Computed values

NaSrHgBi [F-43m], -3% biaxial strain in the (001) plane by HSE03 -> CBM effective mass 0.19 mₑ
tetragonal Be4MgTe5 [I-4m2, #119] by GGA-PBEsol -> bulk elastic modulus 54 GPa
C6H3Cl2NO2 [P21/m] by PET-OMat-S+D3(BJ) (machine-learned potential) -> V/N 12.6 A^3/atom [experiment: volume = 13.26 Å³/atom (293 K, diffraction)]
tetragonal germanium(IV) selenide [P4_12_12, #92] by r²SCAN-L -> enthalpy of formation -0.22 eV/atom [experiment: GeSe2 (P21/c): formation enthalpy = -0.353 eV per atom (by combustion calorimetry in fluorine)]
orthorhombic Nb4Au [Fmmm, #69] by r²SCAN -> V/N 17.8 A^3/atom
monoclinic Sc5GeSeS4 [C2/m, #12], +3.6% biaxial strain in (010), no Poisson relaxation by LDA -> mean density of states in a window of roughly ±0.4 eV centred on EF 0.259 states/eV per atom
orthorhombic HfZrMo2Si2 [Pmn2_1, #31] by r²SCAN -> θD from the mean sound velocity 462.3 K
orthorhombic CaPbTi2O6 [Amm2, #38] by mBJ -> calculated E_gap 3.05 eV
In6AlSb7 [R3m] by PBEsol+D3(BJ) (remark: doubtful: it includes the strain energy of another functional's geometry) -> enthalpy of formation 0.02 eV/atom
rhombohedral HfV2NiSi2 [R-3m, #166] by r²SCAN -> enthalpy of formation -0.10 eV/atom
tetragonal dicalcium stannate [I4/mmm, #139] by GGA-PBEsol -> V/N 13.7 A^3/atom [experiment: Ca2SnO4 (Pbam): volume = 13.02 Å³/atom (diffraction)]
triclinic La2AgAuO4 [P-1, #2] by PET-MAD-S 1.6 (machine-learned potential) -> V/N 18.3 A^3/atom
TaNiGa [Cmcm] by HSE06 (remark: doubtful: it includes the strain energy of another functional's geometry) -> enthalpy of formation -0.34 eV/atom
trigonal Co5Pd [P-3m1, #164], at the lattice parameters of Ir5Pd by LAK -> magnetization M 1.68 μ_B/atom
rhombohedral GdScP2 [R-3m, #166] by r²SCAN -> magnetization M 1.75 μ_B/atom
Cs3K2AuBi2 [R-3m] by PET-OMat-S (machine-learned potential) (remark: without LO-TO splitting) -> highest phonon wavenumber at q = 0 (without LO–TO splitting) 123 cm⁻¹